Calculated properties

With SevenNet-0 (machine-learned potential), we obtain for C2 Cu1 Ga1 Ti4 (P-6m2, hexagonal) a lowest optical phonon at the zone centre (negative if imaginary) of 74.15 cm⁻¹. Calculations on Si3CO8 (C2) with r2SCAN yield a lowest optical phonon at the zone centre (negative if imaginary) of 56.22 cm⁻¹, a mean electronic relative permittivity of 2.178 and a long-wavelength refractive index (mean over directions) of 1.476. Calculations on cadmium thiogallate (P-42m, tetragonal) with N12 yield a lowest optical phonon at the zone centre (negative if imaginary) of 69.90 cm⁻¹, a mean electronic relative permittivity of 5.418, a long-wavelength refractive index (mean over directions) of 2.328 and a birefringence (extraordinary less ordinary index) of -0.036. When CdGa2S4 (I-4) is measured, the refractive index is 2.3 (in the basal plane). When CdGa2S4 (I-4) is measured, the electronic permittivity is 6.2 (along c, 300 K). Calculations on TaNbAsP (Pmm2) (-3% biaxial strain in the (001) plane) with r2SCAN yield a lowest optical phonon at the zone centre (negative if imaginary) of 67.92 cm⁻¹. Calculations on CaCu2SiTe4 (I-42m) with HSEsol yield a lowest optical phonon at the zone centre (negative if imaginary) of 25.05 cm⁻¹. Calculations on magnesium telluride (R-3m, rhombohedral) (+1% strain applied along the [11-20] axis) with PET-OMat-S+D3(BJ) (machine-learned potential) yield a lowest optical phonon at the zone centre (negative if imaginary) of 60.45 cm⁻¹. Calculations on Co5 Fe1 (P-62m, hexagonal) with r2SCAN yield a lowest optical phonon at the zone centre (negative if imaginary) of -245.6 cm⁻¹. Calculations on B35 iron germanide (+1.5% equibiaxial strain in (10-10)) with PBEsol yield a lowest optical phonon at the zone centre (negative if imaginary) of 125.5 cm⁻¹. With PBEsol, we obtain for Ba2 Br5 Cl1 In1 Tl1 (P1, triclinic) a lowest optical phonon at the zone centre (negative if imaginary) of 30.98 cm⁻¹, a mean electronic relative permittivity of 3.546 and a long-wavelength refractive index (mean over directions) of 1.883. Calculations on Bi1 Ga3 Se4 Te2 (Cm, monoclinic) (at the lattice parameters of BiSb<sub>3</sub>Se<sub>4</sub>Te<sub>2</sub>) with rVV10 yield a lowest optical phonon at the zone centre (negative if imaginary) of 30.91 cm⁻¹. With rigid-ion Morse (force field), we obtain for Ge1 O5 Sc2 (Cmc2<sub>1</sub>, orthorhombic) a lowest optical phonon at the zone centre (negative if imaginary) of 115.1 cm⁻¹. Calculations on ordered Hf<sub>0.5</sub>Zr<sub>0.5</sub>O<sub>2</sub> (Pmn2<sub>1</sub>, orthorhombic) (-3% strain applied along the [100] axis) with r2SCAN yield a lowest optical phonon at the zone centre (negative if imaginary) of 98.05 cm⁻¹, a mean electronic relative permittivity of 5.563 and a long-wavelength refractive index (mean over directions) of 2.359. Calculations on AgAlSiS4 (I-4) with r2SCAN yield a lowest optical phonon at the zone centre (negative if imaginary) of 66.64 cm⁻¹, a mean lattice thermal conductivity at 300 K of 2.706 W/(m K), a lattice thermal conductivity across the c axis at 300 K of 2.772 W/(m K), a lattice thermal conductivity along the c axis at 300 K of 2.572 W/(m K) and a mean lattice thermal conductivity at 300 K with a single isotope of each element of 2.717 W/(m K). Calculations on HP-bismuth oxide with r2SCAN yield a lowest optical phonon at the zone centre (negative if imaginary) of 18.38 cm⁻¹, a mean electronic relative permittivity of 6.385, a long-wavelength refractive index (mean over directions) of 2.527 and a birefringence (extraordinary less ordinary index) of 0.038. In experiments on Bi2O3 (α (bismite), P21/c), the refractive index is 2.42 (at 589 nm). Calculations on lithium thiogallate (I-42d, tetragonal) with PBEsol yield a lowest optical phonon at the zone centre (negative if imaginary) of 108.8 cm⁻¹, a mean electronic relative permittivity of 5.040, a long-wavelength refractive index (mean over directions) of 2.245 and a birefringence (extraordinary less ordinary index) of 0.072. With PBEsol, we obtain for Ag1 La2 Mg1 (Amm2, orthorhombic) (at the lattice parameters of Sr<sub>2</sub>AgMg) a lowest optical phonon at the zone centre (negative if imaginary) of 46.84 cm⁻¹. Calculations on ScMoSnN (P63mc) with MACE-MPA-0 (machine-learned potential) yield a lowest optical phonon at the zone centre (negative if imaginary) of 53.63 cm⁻¹. With r2SCAN, we obtain for Lu3 Sb2 Se2 Y1 (Cm, monoclinic) a lowest optical phonon at the zone centre (negative if imaginary) of 64.78 cm⁻¹. Calculations on Co1 Rh4 (I4/m, tetragonal) with PBEsol yield a lowest optical phonon at the zone centre (negative if imaginary) of 167.2 cm⁻¹. With r2SCAN, we obtain for Ni2 Pt3 Ru1 (P3m1, trigonal) (at the lattice parameters of RuCo<sub>3</sub>Ni<sub>2</sub>) a lowest optical phonon at the zone centre (negative if imaginary) of 56.82 cm⁻¹. Calculations on Ac2 Br2 S1 Se1 (P-4m2, tetragonal) with PET-OMat-S (machine-learned potential) yield a lowest optical phonon at the zone centre (negative if imaginary) of 51.11 cm⁻¹. With PBEsol, we obtain for Cu2 Hf3 Zn1 (P4/mmm, tetragonal) a lowest optical phonon at the zone centre (negative if imaginary) of 69.84 cm⁻¹. With r2SCAN, we obtain for Sn1 Ta1 V2 (Cmcm, orthorhombic) (at the lattice parameters of Ti<sub>2</sub>TaSn) a lowest optical phonon at the zone centre (negative if imaginary) of 64.61 cm⁻¹. With r2SCAN, we obtain for Mg2 Se3 Te1 Zn2 (Cm, monoclinic) a lowest optical phonon at the zone centre (negative if imaginary) of -27.79 cm⁻¹. With PBEsol, we obtain for B1 In3 N3 P1 (P3m1, trigonal) a lowest optical phonon at the zone centre (negative if imaginary) of 57.38 cm⁻¹. Calculations on Cu1 Ru4 Ti3 (Pmmm, orthorhombic) with MACE-MPA-0 (machine-learned potential) yield a lowest optical phonon at the zone centre (negative if imaginary) of 101.7 cm⁻¹. With PBEsol, we obtain for Ag3 Co1 Zn4 (P4/mmm, tetragonal) a lowest optical phonon at the zone centre (negative if imaginary) of 57.98 cm⁻¹, a resistivity from phonons at 300 K (in the basal plane) of 6.637 μΩ cm, a resistivity from phonons at 300 K (along c) of 6.416 μΩ cm, an electron-phonon coupling constant λ of 0.217 and an electrons' mean free path at 300 K of 17.47 nm. Calculations on H6 Rh1 Y1 (R-3m, rhombohedral) with PBEsol yield a lowest optical phonon at the zone centre (negative if imaginary) of 75.84 cm⁻¹. Calculations on Al1 C1 Cl4 Cu1 O1 (P-1, triclinic) (+1% strain applied along the [100] axis) with rVV10 yield a lowest optical phonon at the zone centre (negative if imaginary) of 29.51 cm⁻¹. With optPBE-vdW, we obtain for MgPtCuGa (F-43m) a lowest optical phonon at the zone centre (negative if imaginary) of 87.41 cm⁻¹. Calculations on orthorhombic tungsten diphosphide with MACE-MPA-0 (machine-learned potential) yield a lowest optical phonon at the zone centre (negative if imaginary) of 98.41 cm⁻¹. Calculations on Al2 As3 In3 Sb2 (R3m, rhombohedral) (-2% strain applied along the [1-100] axis) with PBEsol yield a lowest optical phonon at the zone centre (negative if imaginary) of 26.90 cm⁻¹.